{"formula": "hexagonal BaTiO3", "sg": "P63/mmc", "case": "Sc substituting for Ba (site 1 of 2), 1 in 6", "measured": "undoped BaTiO3 (tetragonal, P4mm): band gap = 3.3 eV", "xc": "HSE", "theoretical widest gap near the Fermi level [eV]": 3.091, "theoretical gap between filled and empty levels [eV]": 0.000}
{"formula": "zircon-type yttrium orthovanadate", "measured": "band gap = 3.7 eV (phosphor host, Eu activated)", "xc": "DSH", "theoretical widest gap near the Fermi level [eV]": 6.172, "theoretical gap between filled and empty levels [eV]": 6.172}
{"formula": "B20 CoSi", "sg": "P213", "xc": "HSEsol", "theoretical widest gap near the Fermi level [eV]": 0.205, "theoretical gap between filled and empty levels [eV]": 0.000}
{"formula": "β-mercury sulfide", "sg": "F-43m", "case": "Zn_Hg center, 12.5% Zn", "measured": "HgS (F-43m): optical gap = 0.54 eV (film, absorption edge from transmission and reflection)", "xc": "r²SCAN0", "remark": "doubtful: differences from other cells or methods may come from unequal k-meshes, smearings or other settings", "theoretical widest gap near the Fermi level [eV]": 1.547, "theoretical gap between filled and empty levels [eV]": 1.547}
{"formula": "scheelite-type calcium tungstate", "xc": "r²SCAN+rVV10", "theoretical widest gap near the Fermi level [eV]": 4.513, "theoretical gap between filled and empty levels [eV]": 4.513}
{"formula": "tetragonal CZTS", "sg": "I-42m", "case": "Mn_Cu center, 1 in 8", "xc": "HSE", "remark": "doubtful: the moment doesn't fit the electron count, so bands are partly filled on this k-mesh", "theoretical widest gap near the Fermi level [eV]": 0.921, "theoretical gap between filled and empty levels [eV]": 0.000, "net spin moment of the cell [μB]": 4.75, "largest spin moment on one atom [μB]": 4.425}
{"formula": "orthorhombic La2OS2", "sg": "Ibam", "case": "N_O center, 1 in 6", "xc": "HSE", "remark": "doubtful", "theoretical widest gap near the Fermi level [eV]": 1.081}
{"formula": "monoclinic aluminum niobate", "sg": "C2/m", "xc": "DFT-LDA", "theoretical widest gap near the Fermi level [eV]": 3.476, "theoretical gap between filled and empty levels [eV]": 3.476}
{"formula": "monoclinic Cs4Sb2O5", "sg": "Cm", "xc": "HSE", "theoretical widest gap near the Fermi level [eV]": 3.892, "theoretical gap between filled and empty levels [eV]": 3.892}
{"formula": "In2Ga2P3As", "sg": "Cm", "case": "Al substituting for In (next to 4 P), 1 in 8", "xc": "DD-r²SCANH", "theoretical widest gap near the Fermi level [eV]": 1.508, "theoretical gap between filled and empty levels [eV]": 1.508}
{"formula": "tetragonal SnGeO2", "sg": "P4/nmm", "case": "neutral H_i center, 32-atom cell", "xc": "r²SCAN", "theoretical widest gap near the Fermi level [eV]": 0.891, "theoretical gap between filled and empty levels [eV]": 0.000}
{"formula": "tetragonal Cs2PoCl2Br4", "sg": "I4/mmm", "case": "Te_Po center, 1 in 4", "xc": "GGA-PBEsol", "theoretical widest gap near the Fermi level [eV]": 2.234, "theoretical gap between filled and empty levels [eV]": 2.234}
{"formula": "trigonal Ga4Al4TeSe7", "sg": "P3m1", "case": "neutral V_Ga center (site 1 of 4), 48-atom cell", "xc": "DFT-LDA", "theoretical widest gap near the Fermi level [eV]": 0.463, "theoretical gap between filled and empty levels [eV]": 0.000}
{"formula": "orthorhombic magnesium germanium nitride", "case": "Zn_Mg center, 1 in 8", "measured": "MgGeN2 (Pna21): band gap = 4.28 eV (film, optical transmittance)", "xc": "evGW0@PBEsol", "theoretical widest gap near the Fermi level [eV]": 4.255, "theoretical gap between filled and empty levels [eV]": 4.255}
{"formula": "layered hexagonal MgMoN2", "case": "Se_N center, 1 in 16", "xc": "GGA-PBEsol", "remark": "doubtful", "theoretical widest gap near the Fermi level [eV]": 0.271}
{"formula": "orthorhombic SnGe2Si3N8", "sg": "Imm2", "xc": "HSE", "theoretical widest gap near the Fermi level [eV]": 3.551, "theoretical gap between filled and empty levels [eV]": 3.551}
{"formula": "orthorhombic strontium stannate", "sg": "C2221", "measured": "SrSnO3 (orthorhombic, Pnma): optical gap = 3.88 eV (powder, UV-Vis reflectance)", "xc": "HSE", "theoretical widest gap near the Fermi level [eV]": 3.776, "theoretical gap between filled and empty levels [eV]": 3.776}
{"formula": "monoclinic Tl2ZrCl4Br2", "sg": "C2/m", "xc": "HSE", "theoretical widest gap near the Fermi level [eV]": 4.163, "theoretical gap between filled and empty levels [eV]": 4.163}
{"formula": "cubic LiTaCoGa", "sg": "F-43m", "case": "Hf_Ta center, 1 in 8", "xc": "HSE", "theoretical widest gap near the Fermi level [eV]": 1.515, "theoretical gap between filled and empty levels [eV]": 0.000}
{"formula": "ZnO2", "sg": "Pa-3", "case": "Pd substituting for Zn, 1 in 16", "measured": "ZnO2 (Pa-3): band gap = 4.6 eV (nanostructure, optical absorption)", "xc": "LDA+U", "remark": "doubtful", "theoretical widest gap near the Fermi level [eV]": 0.840}
{"formula": "germanium monoxide", "case": "Al_Ge center in a sheet, 12.5% Al", "xc": "HISS", "theoretical widest gap near the Fermi level [eV]": 1.988, "theoretical gap between filled and empty levels [eV]": 1.988, "net spin moment of the cell [μB]": 1, "largest spin moment on one atom [μB]": 0.099}
{"formula": "orthorhombic Ga2Al5P7", "sg": "Imm2", "xc": "DD-RSH-CAM", "theoretical widest gap near the Fermi level [eV]": 2.325, "theoretical gap between filled and empty levels [eV]": 2.325}
{"formula": "MgHgTe2", "sg": "P3m1", "case": "Li substituting for Mg, 1 in 9", "xc": "DFT-LDA", "theoretical widest gap near the Fermi level [eV]": 0.505, "theoretical gap between filled and empty levels [eV]": 0.000}
{"formula": "pyrochlore-type indium disilicate", "case": "Te_In center, 1 in 8", "xc": "HSE", "theoretical widest gap near the Fermi level [eV]": 3.450, "theoretical gap between filled and empty levels [eV]": 0.000}
{"formula": "monoclinic NaVF4", "sg": "P21/c", "case": "O_F center (site 3 of 4), 1 in 32", "xc": "HSE", "remark": "doubtful", "theoretical widest gap near the Fermi level [eV]": 2.125}
{"formula": "LiBrF4", "sg": "I-4", "xc": "HSE", "theoretical widest gap near the Fermi level [eV]": 5.403, "theoretical gap between filled and empty levels [eV]": 5.403}
{"formula": "Cd8SeTe7", "sg": "Fmm2", "xc": "DD-RSH-CAM", "theoretical widest gap near the Fermi level [eV]": 1.515, "theoretical gap between filled and empty levels [eV]": 1.515}
{"formula": "wurtzite-derived beryllium silicon nitride", "xc": "HSE", "theoretical widest gap near the Fermi level [eV]": 6.491, "theoretical gap between filled and empty levels [eV]": 6.491}
{"formula": "monoclinic In3GaP4", "sg": "Pm", "case": "Fe_Ga center, 1 in 4", "measured": "In0.75Ga0.25P (P63mc): band gap = 1.6 eV (nanostructure, 10 K, photoluminescence assigned to band-to-band emission)", "xc": "r²SCAN", "theoretical widest gap near the Fermi level [eV]": 0.462, "theoretical gap between filled and empty levels [eV]": 0.462}
{"formula": "orthorhombic InGa3AlN5", "sg": "Imm2", "case": "neutral V_In center, 50-atom cell", "xc": "HSE", "remark": "doubtful", "theoretical widest gap near the Fermi level [eV]": 0.949}
{"formula": "orthorhombic BaSr2S3", "sg": "Immm", "case": "F_S center (site 1 of 2), 1 in 15", "xc": "GGA-PBEsol", "theoretical widest gap near the Fermi level [eV]": 2.206, "theoretical gap between filled and empty levels [eV]": 0.000}
{"formula": "PdNiF6", "sg": "R-3", "case": "Co substituting for Ni, 1 in 4", "xc": "HSE", "theoretical widest gap near the Fermi level [eV]": 1.740, "theoretical gap between filled and empty levels [eV]": 1.740, "net spin moment of the cell [μB]": 9, "largest spin moment on one atom [μB]": 2.722}